Simulation summary

crystal	symmetry	system	measured	method	remark	V/N [Å³ per atom]
InGaSSe	Pmn21	+2% biaxial strain in the (001) plane	-	DFT-LDA	doubtful: it relaxed to a cell whose proportions differ from the given one's by over 8%	22.7
hexagonal manganese monogermanide	P6/mmm	nonmagnetic calculation	-	HSE06 hybrid DFT	-	14.1
C12H4N2S2	P-1	-	volume = 12.47 Å³/atom (150 K, diffraction)	rVV10	-	12.1
hexagonal C40 titanium disilicide	-	at 1.5 GPa	TiSi2 (Fddd) at ambient pressure: volume = 14.14 Å³/atom (diffraction)	WC	-	13.8
tetragonal MnNiZn2	I4/mmm	at 3 GPa	-	HISS	doubtful: it relaxed to a cell whose proportions differ from the given one's by over 8%	13.2
monoclinic Ti4MnSe8	C2/m	-	-	PET-OMat-S (machine-learned potential)	-	21.2
tetragonal Pd8Cd	I4/mmm	-	-	MACE-MPA-0 (machine-learned potential)	-	15.9
monoclinic BaMnSb2O8	C2/m	-	-	HSE06 hybrid DFT	-	15.4
CdGa4As4Se	R3m	-	-	CHGNet 0.3.0+D3(BJ) (machine-learned potential)	-	23.5
rhombohedral GdAuAl4Ge2	R-3m	-	-	SevenNet-l3i5 (machine-learned potential)	-	20.4
Ti2GaN	R-3m	-	-	MACE-MPA-0 (machine-learned potential)	-	13.1
rhombohedral TiV2C2	R-3m	-	-	r2SCAN meta-GGA	-	10.6
tetragonal CsAgC2	P42/mmc	-	-	HSE06 hybrid DFT	-	31.4
monoclinic Li4CrFe3O8	P2/m	-1.6% isotropic strain within the (001) plane	-	CHGNet 0.3.0 (machine-learned potential)	-	9.2
orthorhombic Ga3AlP2As2	Fmm2	-	-	PBEsol+D3	-	21.4
rhombohedral Ag3NbSeTe3	R3m	-	-	HSE06 hybrid DFT	-	33.2
orthorhombic Ti8SnGeN4O2	Imm2	-	-	PET-MAD-S 1.6 (machine-learned potential)	-	11.6
cubic Cs2InCrI6	Fm-3m	-	-	PET-OMat-S (machine-learned potential)	not the ground state	44.9
TiAl3-type VPt3	-	+2.4% isotropic strain within the (001) plane	unstrained VPt3 (I4/mmm): volume = 14.36 Å³/atom (diffraction)	MEAM (force field)	-	15.0
orthorhombic BaCaMg4Bi4	Cmmm	-	-	BEEF-vdW	-	32.3
cubic Sr2FeCrSe6	Fm-3m	-	-	DFT (PBEsol)	-	22.9
Ti3Co2Cu2	I4/mmm	at 12 GPa	-	DFT (PBEsol)	-	12.1
orthorhombic HfRh5	Cmmm	-0.5% isotropic strain within the (001) plane	-	HSE12s	-	14.3
triclinic C46H26Br6N8O12	P-1	at 3 GPa	-	rVV10	-	9.9